With MACE-MPA-0 (machine-learned potential), we obtain for HfZrO$_4$ (Pmn2$_1$, no. 31) an average volume per atom of 10.4 Å^3/atom.

Calculations on a nanosheet of HgGaTeI (P3m1, no. 156) (1 monolayer) with rVV10 yield an orientationally averaged effective hole mass (harmonic average) of 0.474 mₑ.

With GGA-PBEsol, we obtain for the (110) rock-salt PuBi surface (13.4-Å-thick slab) (remark: not the ground state) an average DOS within approximately ±0.2 eV of the Fermi level of 5.290 states/eV per atom, a spin polarization P close to the Fermi level of 93.76 % and a largest single-site spin moment (m$_{max}$) of 5.149 Bohr magnetons.

With GGA-PBEsol, we obtain for a neutral Fr vacancy in FrNiBr3 (P63/mmc) (30-atom cell) a calculated maximum gap around the Fermi energy of 0.554 eV and a calculated electronic gap between occupied and empty levels of 0.000 eV.

Calculations on a neutral Au vacancy in PdAu (C2/m, no. 12) (palladium-rich, 36 atoms/cell) with MACE-MPA-0 (machine-learned potential) yield a formation enthalpy of 1.07 eV.

With MS-B86bl, we obtain for an Au-on-Pt substitution in Pt$_2$CuGa (P4/mmm, no. 123) (doped with 25% gold) an average DOS within approximately ±0.4 eV of the Fermi level of 0.257 states/eV per atom.

Calculations on Re substituting for Si in SiO2 (P6322) (25% Re) with PBEsol+SOC yield a calculated maximum gap around the Fermi energy of 3.006 eV. Experiment gives undoped SiO2 (P3221) an optical gap of 9.65 eV (low-loss EELS onset).

With MACE-MPA-0+D3(BJ) (machine-learned potential), we obtain for Ag$_2$HgSiSe$_2$Te$_2$ (Aem2, no. 39) an average volume per atom of 28.3 Å^3/atom.

Calculations on Al substituting for Ga in Ti4GaSn (P-6m2) (1 in 6) with r2SCAN+SOC (remark: doubtful: it includes the strain energy of another functional's geometry) yield a substitutional energy of 0.25 eV.

With vdW-DF2, we obtain for a Bi-on-Si substitution (next to 4 Mo, 1 Si and 4 Ti) in Ti$_2$Mo$_3$Si$_4$ (P2$_1$/c, no. 14) (site fraction 1/16) (remark: doubtful: it includes the strain energy of another functional's geometry) a substitutional energy of 3.24 eV.

Calculations on a Hf-on-Sn substitution in Sr$_2$SnO$_4$ (P4$_2$/ncm, no. 138) (site fraction 1/4) with HSEsol yield a calculated maximum gap around the Fermi energy of 4.947 eV and a calculated electronic gap between occupied and empty levels of 4.947 eV. When undoped Sr2SnO4 (Cmce) is measured, the optical gap is 4.6 eV (roughly, at an unstated temperature, by optical absorption).

With HSE, we obtain for a Se-on-P substitution (next to 2 Al and 2 Ga) in GaAl$_3$P$_2$Sb$_2$ (Cm, no. 8) (site fraction 1/12) (remark: doubtful: it includes the strain energy of another functional's geometry) a substitutional energy of 0.57 eV.

With GGA-PBEsol, we obtain for the (010) surface of InGaNAs (Cm) (9.2 Å film) a valence band maximum below the vacuum level of 4.51 eV.

Calculations on an Au-on-Pd substitution in Ta$_3$Pd (Pm-3n, no. 223) (site fraction 1/8) with MS-PBEl yield an average DOS within approximately ±0.4 eV of the Fermi level of 1.009 states/eV per atom.

With mBJ, we obtain for CaZn$_3$Ta$_4$N$_4$O$_8$ (P-42m, no. 111) an orientationally averaged effective hole mass (harmonic average) of 0.500 mₑ.

With r2SCAN+D3(BJ), we obtain for a P-on-O substitution (3-fold site) in β-AgGaO$_2$ (site fraction 1/16) a net spin magnetisation per cell of 1 Bohr magnetons and a largest single-site spin moment (m$_{max}$) of 0.233 Bohr magnetons.